* Mg2N3Nb (Cmcm): RPA@r2SCAN E_f -1.10 eV atom⁻¹
* MgSc2Ga (P4/mmm): HSE06 hybrid DFT average volume per atom 20.5 Å³/atom
* BO4Sb (F-43m): r2SCAN meta-GGA (remark: without LO-TO splitting) ω_max(Γ) 1144 cm^-1
* Al3GaP2Sb2 (R3m), [11-20]–[1-100] shear strain: +2.4%: r2SCAN meta-GGA E_strain 1.876 meV atom⁻¹, shearing stress 1.005 GPa
* AuTa (Cmme), at a pressure of 5 GPa: r2SCAN meta-GGA near-Fermi-level density of states (DOS, window half-width ≈ 0.2 eV) 0.644 states/eV per atom, average vF 5.187 10⁵ m/s
* Ga4SSe2Te (Pm): r2SCAN+D3(BJ) mean Ga-site bond distance (CN = 4) 2.466 Å
* HfAgZn (P4/nmm): PET-MAD-S 1.6 (machine-learned potential) Hill-averaged shear modulus GH 32.42 GPa, polycrystalline Young's modulus (Hill) 87.20 GPa, single-crystal elastic constant C11 129.2 GPa, single-crystal elastic constant C12 63.17 GPa, single-crystal elastic constant C13 87.73 GPa, single-crystal elastic constant C33 107.2 GPa
* F6Na2Sn (P-31m): PET-MAD-S 1.6 (machine-learned potential) Hill-averaged shear modulus GH 25.03 GPa, polycrystalline Young's modulus (Hill) 64.24 GPa, single-crystal elastic constant C11 71.09 GPa, single-crystal elastic constant C12 30.13 GPa, single-crystal elastic constant C13 41.89 GPa, single-crystal elastic constant C33 78.77 GPa
* GePd4 (P2/m): r2SCAN meta-GGA lattice parameter along the a axis 4.042 Å, cell parameter along the b axis 3.927 Å, unit-cell edge length c 5.372 Å, ρ_calc 10.47 g/cc, mean nearest-neighbor separation 2.477 Å, mean bond length at the Ge site for 8-fold coordination 2.480 Å
* Al2InMg3Y6 (Immm): PET-OMat-S (machine-learned potential) (remark: without LO-TO splitting) ω_max(Γ) 245 cm^-1
* HgMg2SSe2 (P3m1): DFT (PBEsol) θD^el 202.7 K
* quartz (O2Si) (P3221), at a pressure of 4.5 GPa: DFT (PBEsol) average volume per atom 11.6 Å³/atom [observed: O2Si (P3221) at ambient pressure: volume 13.03 Å³/atom (diffraction)]
* ZrAuSn2 (P4/mmm): TPSS near-Fermi-level density of states (DOS, window half-width ≈ 0.2 eV) 0.495 states/eV per atom, average vF 5.552 10⁵ m/s
* HfIr2Mg (Fm-3m): DFT (PBEsol) (remark: without LO-TO splitting) ω_max(Γ) 316 cm^-1
* TiPtPd2 (Cmcm): HSE06 hybrid DFT near-Fermi-level density of states (DOS, window half-width ≈ 0.2 eV) 0.229 states/eV per atom
* Hf4S5Te3 (Pm), +0.8% uniaxial strain along [100]: HSE06+D3(BJ) average volume per atom 24.4 Å³/atom
* InKSi (P-6m2): r2SCAN+D4 average volume per atom 31.1 Å³/atom
* AgSSeY (P3m1), +0.5% biaxial strain parallel to (0001): CHGNet 0.3.0 (machine-learned potential) average volume per atom 25.3 Å³/atom
* Ga6In2SSe7 (P3m1): PET-MAD-S 1.6+D3(BJ) (machine-learned potential) min. optical phonon freq. at Γ (imag. as negative) 12.42 cm^-1
* SSeTe2Zn4 (Cm): PET-OMat-S (machine-learned potential) min. optical phonon freq. at Γ (imag. as negative) 37.91 cm^-1
* D019 Co3W, (0001)-plane biaxial strain: -3%, cell clamped out of plane: HSE06 hybrid DFT near-Fermi-level density of states (DOS, window half-width ≈ 0.2 eV) 0.189 states/eV per atom, spin polarization near the Fermi level -19.85 %, largest atomic spin magnetic moment 1.110 Bohr magnetons
* MoO8Sr2W (I-4): WC (remark: doubtful) CBM effective mass 3.14 mₑ
* GaN2SZr4 (P-6m2): r2SCAN meta-GGA electrical resistivity at 300 K 36.6 micro-ohm cm
* L12 Rh3Ta: r2SCAN+rVV10 near-Fermi-level density of states (DOS, window half-width ≈ 0.2 eV) 0.480 states/eV per atom, average vF 5.611 10⁵ m/s
* AlSb (P42/mnm), -0.5% uniaxial strain along [110]: r2SCAN meta-GGA lattice parameter along the a axis 7.517 Å, unit-cell edge length c 4.390 Å, ρ_calc 3.983 g/cc, mean nearest-neighbor separation 2.662 Å, smallest first-neighbour distance of aluminum 2.661 Å, maximum distance from Al to its first-shell neighbors 2.695 Å [observed: unstrained AlSb (zincblende, F-43m): density 4.25 g/cm³]
* AlC2Ti (P4/mmm): DFT (PBEsol) (remark: without LO-TO splitting) ω_max(Γ) 600 cm^-1
* In2Li2SSe4Zn (Cm): r2SCAN meta-GGA bulk modulus B 41 GPa
* GaLa2Te (R-3m): PET-MAD-S 1.6 (machine-learned potential) (remark: without LO-TO splitting) ω_max(Γ) 122 cm^-1
* Ga3HfNb3Ti3Zr2 (Cmm2): DFT (PBEsol) bulk modulus B 129 GPa
* Cu2Mg3Rh (P-3m1): PET-OMat-S (machine-learned potential) min. optical phonon freq. at Γ (imag. as negative) 88.00 cm^-1
* Zr2SSeTe2 (P3m1): r2SCAN meta-GGA (remark: doubtful: it includes the strain energy of another functional's geometry) E_f -1.36 eV atom⁻¹
* AlAs2Ga3Sb2 (P3m1), -1% biaxial strain parallel to (11-20): HSE06 hybrid DFT calculated electronic band gap 0.18 eV